Calculated properties

Q: What does hybrid DFT (HSE06) give for the (B_Ge + V_Si) complex in zinc-blende SiGe (long-range-ordered alloy) (remark: shallow levels aren't counted)?
A: The highest stable charge is 1 e and the lowest stable charge is -2 e.

Q: What does DFT (r2SCAN) give for the (10-10) surface of Lu2In (P63/mmc) (ending in LuIn over 2 Lu)?
A: The surface energy is 1.18 J/m2.

Task: estimate the r²SCAN+rVV10 result for ZrSnF6 (P2/c, #13).
Answer: volume 13.4 Å³/atom
Experimentally, it has a volume of 13.83 Å³/atom (295 K, diffraction).

Task: estimate the DFT (r2SCAN) result for the (101) facet of CuZnF4 (C2/c, #15) (terminated by 2 F over CuZn).
Answer: moment within spheres of topmost atoms (Cu) 0.76 μB

Q: What does DFT (r2SCAN) give for a dilute Cu dopant in Ti7VN8 (Fm-3m, #225) (remark: it replaces Ti)?
A: The heat of solution at saturation is 1.51 eV and the change of volume is -0.4 Å³ per solute atom.

Q: What does r²SCAN+rVV10 with HSE06 band edges give for N on O's site in CaBr2·6H2O (P321) (site 3e at 0.3 0 0, in the growth that favours it most)?
A: The formation energy with Fermi level at valence band top (charge +1) is 1.84 eV, the formation energy with Fermi level at valence band top (charge 0) is 3.19 eV and the formation energy with Fermi level at valence band top (charge -1) is 4.76 eV.

Task: estimate the r²SCAN+rVV10 with HSE06 band edges result for MgCdTe2 (Cm, #8).
Answer: p type limit above valence band 0.10 eV and n type limit below conduction band 0.05 eV

Q: What does DFT (r2SCAN) give for the (100) surface of LaRhSi3 (I4mm) (ending in LaRhSi3 over LaRhSi3)?
A: The tensile surface stress averaged over directions is 2.2 N/m.

Task: estimate the DFT (r2SCAN) result for ScGa7N8 (Cm, #8).
Answer: nearest neighbours (Ga–N) 1.93 Å and nearest neighbours (Sc–N) 2.04 Å

Q: What does r²SCAN+U give for the (011) facet of RbMnCl3·2H2O (P-1, #2) (terminated by Rb over Cl)?
A: The outer atoms move out from slab middle (Rb) is -0.29 Å.

Q: What does DFT (r2SCAN) give for the point defect V_O[0] in BaGd2O4 (Pnma, #62) (O-rich chemical potential, lattice site 4c, frac. coords. [0.38, 0.25, 0.52])?
A: The unrelaxed formation energy is 6.98 eV and the change of net moment is 0.0 μB.

Q: What does hybrid DFT (HSE06) give for the (10-11) facet of SrMgCoF6 (P-31c, #163) (terminated by F (out of SrF2) over Co and F, from the bulk band edges)?
A: The ionization energy is 7.17 eV.

Task: estimate the DFT (r2SCAN) result for the (21-31) facet of Ni2In-type Cu2In (terminated by half a plane of Cu over In).
Answer: work function 4.36 eV

Task: estimate the r²SCAN+rVV10 result for the (110) facet of Cd7ZnTe8 (F-43m, #216) (terminated by Te over Cd4Te2 and, on the other side, terminated by Cd3ZnTe4 over Te).
Answer: mean surface energy 0.37 J/m² and mean tensile surface stress averaged over directions 0.3 N/m

Task: estimate the DFT (r2SCAN) result for the (V_N + H_i) complex in sinoite (disilicon dinitride oxide) (remark: v_N–H_i can rearrange into a lower defect).
Answer: metastable transition level above valence band (+2/+1) 1.71 eV and metastable transition level above valence band (-1/-2) 4.04 eV

Q: What does DFT (r2SCAN) give for the (110) facet of La2NCl3 (Ibam, #72) (terminated by half a plane of Cl over Cl)?
A: The empty surface states below conduction bottom is 0.14 eV and the tensile surface stress averaged over directions is 0.3 N/m.

Task: estimate the hybrid DFT (HSE06) result for the (Bi_Ge + P_Ge) complex in diamond-cubic germanium.
Answer: metastable transition level above valence band (+2/+1) 0.34 eV, metastable transition level below conduction band (+2/+1) 0.41 eV, metastable transition level above valence band (+1/0) 0.22 eV and metastable transition level below conduction band (+1/0) 0.53 eV

Q: What does r²SCAN+rVV10 give for the (111) facet of lead sulfide (Cmcm, #63) (terminated by PbS over PbS)?
A: The outer atoms move out from slab middle (S) is -0.05 Å and the outer atoms move out from slab middle (Pb) is -0.14 Å.

Task: estimate the DFT (r2SCAN) result for a dilute Au solute in Sc2Co21B6 (Fm-3m) (remark: it replaces Sc).
Answer: heat of solution at saturation 1.06 eV, change of volume 0.7 Å³ per solute atom and solute moment 0.2 μB

Task: estimate the r²SCAN with HSE06 band edges result for interstitial Bi in BiVO4 (Pbcn).
Answer: transition level above valence band (+5/+3) 1.01 eV, transition level below conduction band (+5/+3) 2.72 eV, transition level above valence band (+3/+1) 2.70 eV, transition level below conduction band (+3/+1) 1.03 eV, transition level above valence band (+1/0) 2.80 eV and transition level below conduction band (+1/0) 0.93 eV

Q: What does DFT (r2SCAN) give for the (10-10) surface of La3CoGaS7 (P63) (ending in half a plane of Co over S, S, LaS, LaS, GaS, La, S, S, S, S, La, GaS, LaS, LaS, S, S and 2 Co)?
A: The filled surface states above valence top is 0.34 eV and the tensile surface stress averaged over directions is -0.1 N/m.

Q: What does DFT (r2SCAN) give for the (011) surface of VRh2Zn (Pmmm) (ending in VZn over 2 Rh)?
A: The surface energy is 2.14 J/m2.

Q: What does DFT (r2SCAN) give for Hf and Zr on each other's sites in Sr4Hf3ZrO12 (P-1) (charge: 0)?
A: The energy to exchange two nearby atoms is 0.00 eV.

Q: What does DFT (r2SCAN) give for the (100) facet of potassium cuprate(III) (Cmcm, #63) (terminated by KCuO2 over KCuO2)?
A: The surface energy is 0.29 J/m2.